Calculated properties

PBE+D3(BJ) gives WMoS4 (space group P-6m2) a cell volume per atom of 17 A^3/atom.
rVV10 gives rhombohedral Ge₂C₃ (space group R3m) (-3% (0001) biaxial strain) a lattice strain perpendicular to the (0001) planes of 0.421 %.
PBEsol gives trigonal FeCo₄Ni (space group P3m1) a lattice parameter along the a axis of 2.465 Å, a cell parameter along the c axis of 12.06 Å, a crystallographic density Dx of 9.163 g/cm³, an average nearest-neighbor distance of 2.441 Å, a minimum first-shell distance around Co of 2.429 Å and a distance from Co to its farthest first-shell neighbor of 2.514 Å.
LAK predicts that orthorhombic HfTiB₂ (space group Pmc2₁) (-4.5% (001) biaxial strain) has a DOS near EF (about ±0.2 eV) of 0.393 states/eV per atom.
Experimentally, unstrained ZrO2 (P21/c) has a volume of 11.73 Å³/atom (298 K, diffraction). rigid-ion Morse (force field) predicts that monoclinic zirconia (space group P2₁/c) (+2% uniaxial deformation along [010]) has a cell volume per atom of 12 A^3/atom.
As measured, CsH (Fm-3m) has a band gap of 4.4 eV (at zero pressure). revPBE predicts that CsCl-type CsH (space group Pm-3m) (+0.75% shear strain between [110] and [001]) has a computed Eg of 2.8 eV.
CHGNet 0.3.0 (machine-learned potential) gives rutile titanium dioxide (-1% uniaxial deformation along [100]) a ΔE vs. the undeformed cell of 0.425 meV/atom and a uniaxial tensile stress (negative in compression) of -1.187 GPa.
PET-OMAD-S (machine-learned potential) predicts that Al6AsP2Sb3 (space group Cm) (-0.8% uniaxial strain along [001]) has a ΔE vs. the undeformed cell of 0.400 meV/atom and a uniaxial tensile stress (negative in compression) of -0.656 GPa.
PW91 predicts that monoclinic Hf₂SiC₃ (space group Cm) (with the lattice vectors of Ge₂SiC₃) has a DOS near EF (about ±0.2 eV) of 0.549 states/eV per atom.
PBEsol gives WMo5 (space group P4/mmm) (-1.6% uniaxial strain along [001]) a cell volume per atom of 15 A^3/atom.
PBE gives α-Ga2O3 (space group R-3c) (+0.5% biaxial strain in the (0001) plane) a lattice strain perpendicular to the (0001) planes of -0.352 %.
LDA predicts that orthorhombic Na₂TaNbO₆ (space group Amm2) has a computed Eg of 3.7 eV.
PBE+D3(BJ) predicts that zinc blende aluminum phosphide (space group F-43m) (-2.4% (110) biaxial strain) has a cell volume per atom of 20 A^3/atom.
PBE+U predicts that Pb2CuTeO6 (space group I4/m) has an electron effective mass of 1.61 m0.
MACE-MPA-0 (machine-learned potential) predicts that orthorhombic Ag₆AlPb (space group Pmm2) has a polycrystalline shear modulus in the Voigt-Reuss-Hill approximation of 16.66 GPa, a Hill Young's modulus EH of 46.13 GPa, a Poisson's ratio (Voigt–Reuss–Hill average) of 0.384, a polycrystalline longitudinal sound velocity of 3.034 km s⁻¹, a speed of sound (shear waves, polycrystal) of 1.315 km s⁻¹ and a Debye temperature from elastic wave velocities of 165.8 K.
PBEsol predicts that hexagonal ScTi₆Ta (space group P-6m2) has a formation enthalpy of 0.1 eV per atom.
LDA predicts that tetragonal BeSeO₄ (beryllium selenate) (space group I-4) has a cell volume per atom of 12 A^3/atom.
PBE gives orthorhombic TiTa (space group Cmmm) a DOS near EF (about ±0.2 eV) of 1.804 states/eV per atom and a Fermi velocity averaged over the Fermi surface of 3.487 10⁵ m/s.
PBEsol gives HfTiN2 (space group P-3m1) a crystallographic density Dx of 9.767 g/cm³, an average nearest-neighbor distance of 2.193 Å, a lattice parameter along the a axis of 3.042 Å, a cell parameter along the c axis of 5.398 Å and a mean Ti-site bond distance (CN = 6) of 2.170 Å.
PBEsol gives GeSnO4 (space group P-3m1) (at 2 GPa) a computed Eg of 1.4 eV.
SevenNet-0 (machine-learned potential) gives Al4ZrC4 (space group P-3m1) (-3% uniaxial strain along [1-100], other dimensions held) a ΔE vs. the undeformed cell of 10.79 meV/atom and a uniaxial tensile stress (negative in compression) of -9.765 GPa.
Measurements on VO2 (C4 (rutile type), P42/mnm) find a density of 4.65 g/cm³. Measurements on VO2 (rutile, P42/mnm) find a = 4.55, c = 2.86 Å (high-temperature phase, above 68 C). PBE gives rutile VO2 (space group P42/mnm) (no spin) a lattice parameter along the a axis of 4.615 Å, a cell parameter along the c axis of 2.779 Å, a crystallographic density Dx of 4.654 g/cm³ and an average nearest-neighbor distance of 1.912 Å.
MACE-MPA-0 (machine-learned potential) predicts that trigonal Pb₃HfTi₂O₉ (space group P-3m1) has a polycrystalline shear modulus in the Voigt-Reuss-Hill approximation of 76.63 GPa, a Hill Young's modulus EH of 191.7 GPa, an elastic stiffness coefficient c11 of 246.0 GPa, an elastic stiffness coefficient c12 of 87.13 GPa, an elastic stiffness coefficient c13 of 69.36 GPa and an elastic stiffness coefficient c33 of 214.8 GPa.
HSE06@PBE predicts that GeSi2 (space group Cm) (+1.5% biaxial strain in the (001) plane, other dimensions held) has a computed direct gap Eg,dir of 1.166 eV.